DFT results

crystal, space group, functional, theoretical band gap [eV], observed
V3AsN, Cmcm, r²SCANh, 0.00, "band gap 0 eV (filled Re3B type, a metal, no gap)"
TlI-type tin(II) sulfide, -, G0W0 with spin-orbit coupling, 0.63, "SnS (orthorhombic (GeS-type, Pnma)): band gap 1.09 eV (single crystal, 300 K, optical absorption)"
orthorhombic BaBr2, Pnma, hybrid DFT (HSE06), 5.43, -
MgSiO3 post-perovskite, Cmcm, hybrid DFT (HSE06), 7.13, "MgSiO3 (enstatite, Pbca): band gap 8.8 eV (300 K, normal-incidence specular reflectance)"
LiNbO3-type ZnSnO3, R3c, an optimally tuned hybrid with spin-orbit coupling, 3.79, band gap 3.4 eV
Ba2Sn, Pnma, hybrid DFT (HSE06), 0.36, -
Cs2SnTe4, Pnma, hybrid DFT (HSE06), 1.19, -
Ag2Al2Se3S, C2, HSE06+D3, 2.63, -
ScHf5N5, C2/m, DFT-LDA, 0.00, -
Ba3Mo2O9, R-3c, DD-r²SCANH with spin-orbit coupling, 5.17, -
Ba8SrAu4ZrO16, P1, hybrid DFT (HSE06), 2.98, -
NaTiO(BO3), Pnma, hybrid DFT (HSE06), 3.57, -
Sn2Ge4Te7, R-3m, r²SCAN+rVV10, 0.00, -
Ba6Hf5S16, I4/mmm, G0W0 with spin-orbit coupling, 1.65, -
TeSO4, Cc, hybrid DFT (HSE06), 4.23, -
ZnBeSi2N4, Pc, hybrid DFT (HSE06), 5.93, -
Ba3AlSb3, Cmce, r²SCAN+rVV10, 0.72, -
LaSb3Te6, P2_1/m, G0W0 with spin-orbit coupling, 0.70, -
MgZn4O5, Cmc2_1, DFT (r2SCAN), 1.68, "Mg0.2Zn0.8O (wurtzite, P63mc): band gap 3.58 eV (film, 300 K, UV-Vis transmittance and reflectance)"
Rh16HfW7O48, Fmmm, hybrid DFT (HSE06), 0.13, -
NaTaN2, I-42d, hybrid DFT (HSE06), 3.79, -
wurtz-stannite copper zinc silicon sulfide, -, DD-r²SCANH with spin-orbit coupling, 2.91, "band gap 3.04 eV (orthorhombic, wurtzite-derived)"
Y2PbO, P4/nmm, hybrid DFT (HSE06), 0.00, -
Tl2HgSnTe4, I-42m, hybrid DFT (HSE06), 0.46, -
La10Bi8O27, P1, DD-RSH-CAM with spin-orbit coupling, 2.88, -
Ba2La2Se5, Pnma, hybrid DFT (HSE06), 2.19, -
CuCd2GaSeS3, Cm, DD-r²SCANH with spin-orbit coupling, 1.87, -
Mo2TeSe3, P3m1, hybrid DFT (HSE06), 1.09, "Mo2TeSe3 (alloy, P63/mmc): optical gap 1.42 eV (1 layer, photoluminescence peak)"
Sc3SbO6, R-3, DFT (r2SCAN), 2.10, -
BiAsSe3, Pnma, HSE06+D3, 1.06, -
Cu2ZrSe3, C2/m, hybrid DFT (HSE06), 1.21, -
δ-NbNi3, -, r²SCAN+rVV10, 0.00, -